{"compound": "2H-tungsten diselenide", "system": "uniaxial strain ∥ [0001]: -2.4%", "method": "B3LYP", "calculated smallest direct gap [eV]": 2.522, "measured": "unstrained WSe2 (2H, P63/mmc): smallest direct gap 1.71 eV (77 K, A exciton transition energy, exciton binding not added)"}
{"compound": "K2CaZrO4", "space_group": "F-43m", "method": "DFT-PBE", "calculated smallest direct gap [eV]": 1.569}
{"compound": "HfTiZr2S8", "space_group": "C2/m", "method": "hybrid DFT (HSE06)", "calculated smallest direct gap [eV]": 0.866}
{"compound": "CuPt-ordered InP0.5As0.5", "system": "-2% equibiaxial strain in (0001)", "method": "SCAN", "calculated smallest direct gap [eV]": 0.440}
{"compound": "orthorhombic hafnium silicate", "space_group": "Cmmm, #65", "system": "+1.2% equibiaxial strain in (001)", "method": "hybrid DFT (HSE06)", "calculated smallest direct gap [eV]": 3.356}
{"compound": "cubic AsCa3F3", "space_group": "Pm-3m, #221", "method": "PBE0@PBE", "calculated smallest direct gap [eV]": 3.978}
{"compound": "hexagonal lanthanum oxide", "method": "hybrid DFT (HSE06)", "calculated smallest direct gap [eV]": 5.412, "measured": "La2O3 (C-form, Ia-3): optical gap 5.6 eV (film, onset of strong absorption, UV absorption edge)"}
{"compound": "mullite-type Al4Bi2O9", "system": "(001)-plane biaxial strain: -2.25%, cell clamped out of plane", "method": "DFT-PBEsol", "calculated smallest direct gap [eV]": 2.502}
{"compound": "orthorhombic Br2HMgRb", "space_group": "Pmmm, #47", "method": "DFT-PBEsol", "calculated smallest direct gap [eV]": 4.014}
{"compound": "monoclinic CaCdMg2Se4", "space_group": "Cm, #8", "system": "+2% equibiaxial strain in (001)", "method": "DFT-PBEsol", "calculated smallest direct gap [eV]": 1.794}
{"compound": "rhombohedral AlBiSe3", "space_group": "R3c, #161", "method": "HSE06@PBE", "calculated smallest direct gap [eV]": 1.781}
{"compound": "trigonal BN2Sc", "space_group": "P3m1, #156", "system": "under an applied pressure of 5 GPa", "method": "HSEsol", "calculated smallest direct gap [eV]": 2.977}
{"compound": "trigonal mercuric oxide", "space_group": "P3_221, #154", "system": "+1.5% strain along the [1-100] axis, no transverse cell relaxation", "method": "HSE06@PBE", "calculated smallest direct gap [eV]": 2.419}
{"compound": "orthorhombic ordered Sn0.5Ge0.5N", "space_group": "Ima2, #46", "system": "+1% equibiaxial strain in (001)", "method": "PBE+D3", "calculated smallest direct gap [eV]": 1.595}
{"compound": "orthorhombic ordered Zr0.5Ti0.5O2", "space_group": "Cmmm, #65", "method": "DFT-PBEsol", "calculated smallest direct gap [eV]": 2.252, "measured": "Zr0.5Ti0.5O2 (alloy, Pbcn): band gap 3.65 eV (diffuse reflectance at room temperature)"}
{"compound": "orthorhombic NbS2Se2Tl3", "space_group": "Fmm2, #42", "system": "(001)-plane biaxial strain: -3.6%, cell clamped out of plane", "method": "HSE06@PBE", "calculated smallest direct gap [eV]": 1.895}
{"compound": "monoclinic AlGa2InO6", "space_group": "Cm, #8", "system": "-1.5% equibiaxial strain in (010)", "method": "HSE06@PBE", "calculated smallest direct gap [eV]": 3.753}
{"compound": "BiGeSbTe4", "system": "2D sheet, uniaxial ε = -1.5% along the shortest lattice translation", "method": "HSE06@PBE", "calculated smallest direct gap [eV]": 0.918}
{"compound": "orthorhombic Al2O6SrZr", "space_group": "Imm2, #44", "system": "under an applied pressure of 6 GPa", "method": "DFT-PBEsol", "calculated smallest direct gap [eV]": 3.444}
{"compound": "Ga2Al3P3As2", "space_group": "Cm", "system": "-4.5% biaxial strain in the (100) plane", "method": "PBE0@PBE", "calculated smallest direct gap [eV]": 2.749}
{"compound": "GeSn2N4", "space_group": "Pm", "system": "at 2 GPa", "method": "HSE06+D3(BJ)", "calculated smallest direct gap [eV]": 1.818}
{"compound": "zinc-blende SiGe", "space_group": "F-43m", "method": "GW (G₀W₀@PBE)", "calculated smallest direct gap [eV]": 2.201}
{"compound": "hexagonal GaInO6Y2", "space_group": "P-6m2, #187", "system": "under an applied pressure of 1.5 GPa", "method": "HSE06@PBE", "calculated smallest direct gap [eV]": 4.026}
{"compound": "trigonal ordered Cs0.5K0.5Br", "space_group": "P-3m1, #164", "system": "-0.75% equibiaxial strain in (0001)", "method": "DFT (r2SCAN)", "calculated smallest direct gap [eV]": 4.856}